Computed values

crystal & symmetry & case & observed & functional & result \\
\hline
orthorhombic SnAg$_{3}$ & - & - & - & LDA & average DOS within approximately ±0.2 eV of the Fermi level 0.265 states/eV per atom \\
In4Ga3AlN8 & P3m1 & -0.5% biaxial strain in the (11-20) plane & - & PBEsol & energy difference ΔE with respect to the unstrained lattice 0.640 meV per atom; average in-plane stress (σ$_{xx}$ + σ$_{yy}$)/2 (tensile > 0) -1.443 GPa \\
rhombohedral Bi2Se3 & R-3m & - & volume = 28.38 Å³/atom (diffraction) & PBE+D3(BJ) & volume 28.1 A^3/atom \\
Pb$_{2}$AgCsBr$_{6}$ & P4/mmm & - & - & PBE & calculated direct band gap 1.426 eV \\
Zn$_{2}$MgO$_{3}$ & Cm & +0.8% (001) biaxial strain & - & LDA & lattice parameter a 16.81 Å; b 3.248 Å; cell length c 5.070 Å; mass density 4.872 g cm⁻³; mean nearest-neighbor separation 1.954 Å; minimum first-shell distance around O 1.946 Å \\
Ni$_{2}$PdPt & I-4m2 & - & - & EAM (force field) & volume 12.8 A^3/atom \\
La2NP & R-3m & -0.5% biaxial strain in the (0001) plane & - & PET-OMAD-S (machine-learned potential) & min. optical phonon freq. at Γ (imag. as negative) -61.95 cm^-1 \\
Ni$_{3}$Fe$_{2}$Mn & P2/m & - & - & PBE & magnetization M 1.76 μ_B/atom \\